Computed values

## Tl3PaV2Te6 [C2/m]
r²SCAN+rVV10 results
volume per atom: 30.6 Å³ per atom

## Mn1 Ni4 Zn1 [P1̄]
DFT (r2SCAN) results
volume per atom: 11.4 Å³ per atom

## Cs1 Na1 Po1 [P4/nmm]
r²SCAN+rVV10 results
volume per atom: 42.1 Å³ per atom

## NiRuSb4 [P2/m]
DFT (r2SCAN) results
volume per atom: 21.4 Å³ per atom

## Ba2NdMoO6 [C2/m]
r²SCAN+U results
volume per atom: 15.7 Å³ per atom
experimental value: Ba2NdMoO6 (P-1): volume = 15.36 Å³/atom (diffraction)

## As3 Ca2 Pt7 Sc1 [I4̄m2]
DFT (r2SCAN) results
volume per atom: 18.3 Å³ per atom

## Y5In6 [Immm]
DFT (r2SCAN) results
volume per atom: 27.5 Å³ per atom

## CuPdP2O7 [C2/c]
r²SCAN+U results
volume per atom: 12.2 Å³ per atom

## Ge1 Mn3 Si2 Ti3 [P6̄2m]
DFT (r2SCAN) results
volume per atom: 14.7 Å³ per atom

## O1 Rb4 Se1 [Fddd]
r²SCAN+rVV10 results
volume per atom: 33.6 Å³ per atom

## B9 Ca1 N1 [R3̄m]
DFT (r2SCAN) results
volume per atom: 8.2 Å³ per atom

## Ag1 O13 P4 Ta1 [P2₁2₁2₁]
DFT (r2SCAN) results
volume per atom: 13.5 Å³ per atom
experimental value: volume = 13.36 Å³/atom (diffraction)

## C₁₃H₈BrI₂NO [P1̄]
r²SCAN+rVV10 results
volume per atom: 13.2 Å³ per atom

## Bi9 In6 K11 [P1̄]
r²SCAN+rVV10 results
volume per atom: 36.1 Å³ per atom
experimental value: volume = 36.54 Å³/atom (diffraction)

## La2 Se5 [Cmcm]
r²SCAN+rVV10 results
volume per atom: 25.5 Å³ per atom

## Co2 Ir1 Pd1 [P4/mmm]
DFT (r2SCAN) results
volume per atom: 13.2 Å³ per atom